First-principles data

Compound	Space group	Case	measured	Theory	Remark	Result
NbCo4Pt	F-43m	-	-	LDA	-	lowest ω_opt(Γ) (< 0 if imaginary) 83.05 cm⁻¹
LiGaS₂ (lithium thiogallate)	Pmn2₁	-	LiGaS2 (Pna21): density = 2.94 g/cm³ (calculated X-ray density)	GGA-PBEsol	-	calculated density 2.883 g/cm^3; avg. NN distance r_NN 2.261 Å
TaNi3AlGa	Pmm2	-	-	r²SCAN	-	theoretical E_gap 0.00 eV
intermetallic MnNi₃Co	I4mm	-	-	r²SCAN	doubtful: the cells may be in different spin or electronic states, so their differences needn't come from the stated change	atomic volume 11.4 Å³/atom
hafnium tantalum titanium silicide (Hf₃Ta₄TiSi₄)	Amm2	(001) biaxial strain, ε = -2%	-	r2SCAN+SOC	-	DOS within ~0.4 eV of E_F 0.506 states/eV per atom
nickel palladium telluride (Ni₃PdTe₈)	C2/m	-	-	HSE06	doubtful: it includes the strain energy of another functional's geometry	formation enthalpy -0.30 eV/atom
monoclinic indium tantalate	-	[100] axis strained uniaxially by -3%	-	vdW-DF2	-	theoretical E_gap 3.67 eV
intermetallic Ag₃Sn	P6₃/mmc	-	Ag3Sn (Pmmn): formation enthalpy = -0.0486 eV per atom (extrapolated from measurements at 327 to 427 K, at 298 K, by electromotive force measurements)	SevenNet-0 (machine-learned potential)	-	formation enthalpy -0.03 eV/atom
Ga1 In1 Li2 Se2 Te2	C2	-	-	SevenNet-l3i5 (machine-learned potential)	without LO-TO splitting	highest-frequency Γ mode without LO–TO splitting 315 cm⁻¹
scandium chromium germanide (ScCr₂Ge₂)	I4/mmm	-	-	r²SCAN	-	DOS within ~0.2 eV of E_F 0.399 states/eV per atom; largest single-site spin moment (m_max) 3.111 μ_B
Hf1 O1 Se1	P4/nmm	(110) biaxial strain, ε = -2.25%	-	DD-r2SCANH	-	theoretical direct band gap 1.555 eV
C6H8B2O4	P-1	-	-	LDA	-	average electron effective mass 1.84 m0
RuC (ruthenium carbide)	Immm	cell parameters taken from RuB	-	r²SCAN	-	avg. NN distance r_NN 2.077 Å; average distance from the C site to its first coordination shell 2.007 Å
rubidium silver platinum fluoride (RbAgPtF₆)	P312	-	-	GGA-PBEsol	without LO-TO splitting	highest-frequency Γ mode without LO–TO splitting 567 cm⁻¹
Bi1 Ge1 Te3	R3̄	-	-	PBEsol+D3(BJ)	-	atomic volume 30.5 Å³/atom
C2 N1 Zr3	Immm	-	-	GGA-PBEsol	-	atomic volume 12.4 Å³/atom